* Ca1 Cl3 Li1 (R3c), neutral Li_Ca center, 40-atom cell: r²SCAN+rVV10 (remark: doubtful: the moment doesn't fit the electron count, so bands are partly filled on this k-mesh) theoretical widest band gap in the vicinity of the Fermi level 6.422 eV, theoretical ε(lowest unoccupied) − ε(highest occupied) 0.000 eV
* B2 Rh5 Sc2 Ti1 (P4/mbm), C_B center, 1 in 8: HSE06 (remark: doubtful: it includes the strain energy of another functional's geometry) energy of substitution 2.5 eV
* Ca1 Cu2 O3 (Pmmn): PBEsol formation energy per atom -1.4 eV/atom
* L12 NbAl3: AM05 theoretical band gap 0.0 eV; vs lab value: NbAl3 (tI8 (Al3Ti type), I4/mmm): band gap = 0 eV (a metal, no gap)
* Mn1 Sc1 Si1 (P4/nmm): PBEsol C13 78.85 GPa, C33 213.1 GPa, C44 69.25 GPa, maximum local spin moment 1.933 Bohr magnetons, ν_VRH 0.279
* Ag1 Ir1 Sc1 Zr1(1 1 0) slab (F-43m), 4.7 Å film: r²SCAN theoretical band gap 0.0 eV
* Ag1 Cr4 Te8 Zn1 (F-43m): HSE06 DOS within ~0.4 eV of E_F 0.221 states/eV per atom, DOS spin polarization near E_F 19.01 %, maximum local spin moment 3.390 Bohr magnetons
* Sc3 Si1 Te2(0 1 0) slab (C2/m), 12.0 Å film: SG4 work function Φ 3.6 eV
* Co3 V1 (R-3m): MEAM (force field) mean atomic volume 11 A^3/atom; vs lab value: Co3 V1 (P6/mmm): volume = 11.21 Å³/atom (diffraction)
* Ni3Cu2Ga (Cmmm), (100) surface, 5.5 Å film: PBEsol surface energy γ 2.1 J/m²
* ordered In0.8Al0.2As (I-4), Hg_In center, 1 in 16: r²SCAN energy of substitution 1.6 eV
* Ge1 Hg1 Sb2 (I-42d), B_Ge center, 12.5% B: r²SCAN lattice parameter a 6.325 Å, c-axis length 12.22 Å, mean dopant–neighbour distance over the 4 closest atoms 2.336 Å, relative change in volume per atom -3.101 %
* ZrIr2 (I41/amd), Nb substituting for Zr, 1 in 8: PBEsol DOS within ~0.4 eV of E_F 0.567 states/eV per atom
* HfTiZnN (Cmcm): r²SCAN bulk modulus B 169 GPa
* 1T-ZrTe2 (P-3m1), Pd substituting for Zr, 1 in 9: r²SCAN+SOC DOS within ~0.4 eV of E_F 0.321 states/eV per atom
* Ag2Al2Se3Te (C2), Co substituting for Al, 25% Co: PBEsol+SOC (remark: doubtful: the moment doesn't fit the electron count, so bands are partly filled on this k-mesh) net spin magnetization integrated over the cell 2.447 Bohr magnetons, maximum local spin moment 1.900 Bohr magnetons, magnitude of the largest atomic orbital magnetic moment 0.179 Bohr magnetons
* C1 Hf5 N4(1 1 0) slab (C2/m), 12.1 Å film: r²SCAN surface energy γ 2.8 J/m²
* Ru2 Si4 Zr3 (C2/m), neutral H_i center, 27-atom cell: r²SCAN displacement d_max of the most displaced host atom 0.114 Å
* D03 Mn3Si, Cr_Si center, 1 in 8: PBEsol (remark: doubtful: two programs disagree under PBEsol) energy of substitution 1.4 eV
* cubic Rb2TiF6, neutral O_i center, 36-atom cell: r²SCAN+D3(BJ)-ATM theoretical widest band gap in the vicinity of the Fermi level 3.695 eV, theoretical ε(lowest unoccupied) − ε(highest occupied) 3.695 eV
* Ta5 W4 Zn1(1 0 1) slab (P4/mmm), 12.7 Å film: HISS DOS within ~0.2 eV of E_F 0.448 states/eV per atom
* In2Al (C2/c), Cd substituting for Al, 1 in 8: HSE06 energy of substitution 0.0 eV
* Al3 Ru1 Ti2(10-10) slab (P63/mmc), 4.4 Å film: r²SCAN surface energy γ 1.7 J/m²
* MgSnZn2O4 (Cm), (010) surface, 8.4 Å film: HSE06 (remark: doubtful: it includes the strain energy of another functional's geometry) surface energy γ 0.4 J/m²